Computed values

GdPt9 (R-3m) | DFT (PBE) | shear modulus G: 46 GPa | Young's modulus of elasticity: 127 GPa
Al7Cu2Y3 (R-3m) | r2SCAN meta-GGA | heat of formation: -0.54 eV per atom
AgAuCl4 (I4/m) | rev-vdW-DF2 | cell volume per atom: 24.1 Å3/atom; vs measured: AgAuCl4 (C2/c): volume 24.88 Å³/atom (diffraction)
AlW8Zr (R3m) | DFT (PBE) | ρ_calc: 15.97 g/cc | ΔE vs. competing phases: 125 meV atom⁻¹ | cohesive energy Ec: 7.66 eV per atom | density of states at the Fermi energy: 0.48 per eV per atom
Al3O4F (Cc) | r²SCAN+rVV10 | heat of formation: -3.38 eV per atom
Sr3SCl4 (P3m1) | r2SCAN meta-GGA | cell volume per atom: 31.0 Å3/atom
Sc2O(OH)2Br2·H2O (P-1) | r²SCAN+rVV10 | ρ_calc: 3.21 g/cc | cohesive energy Ec: 4.74 eV per atom
ZnMg2N2 (P2_1/m) | r²SCANh | calculated smallest valence-to-conduction band separation at the same k-point: 2.04 eV | ρ_calc: 4.21 g/cc
Fe3Os3Ga2 (P-4m2), double counting: fixed, kelvin: 600 | PBEsol+DMFT at 600 K with a fixed double counting | magnetic-ion character at the poorer band edge in DMFT, set to 0 if gapless or if a wide band determines the gap: 0.0 % | mean long-time local moment on iron in dynamical mean-field theory: 2.1 Bohr magnetons
Mg7Nd (P4/mmm) | DFT (PBE) | cell volume per atom: 24.6 Å3/atom
BeSiF6 (Fm-3m) | r2SCAN meta-GGA | ρ_calc: 3.11 g/cc | ΔE vs. competing phases: 124 meV atom⁻¹ | cohesive energy Ec: 5.02 eV per atom
PaNS (P213), no spin | r²SCAN+rVV10 | ρ_calc: 8.42 g/cc | cohesive energy Ec: 6.92 eV per atom
CoWGe (Pnma), spin-unpolarized | r2SCAN meta-GGA | cell volume per atom: 13.2 Å3/atom
LaInS2 (R-3m) | r²SCAN+rVV10 | calculated smallest valence-to-conduction band separation at the same k-point: 2.15 eV
RbNaS (P4/nmm) | HSE06 hybrid DFT | calculated smallest valence-to-conduction band separation at the same k-point: 3.44 eV | ρ_calc: 2.79 g/cc | ΔE vs. competing phases: -26 meV atom⁻¹
orthorhombic plumbous chloride | r2SCAN meta-GGA | ρ_calc: 5.76 g/cc | ΔE vs. competing phases: -733 meV atom⁻¹ | cohesive energy Ec: 3.20 eV per atom; vs measured: density 5.85 g/cm³ (specific gravity), cohesive energy 2.74 eV per atom (heats of formation)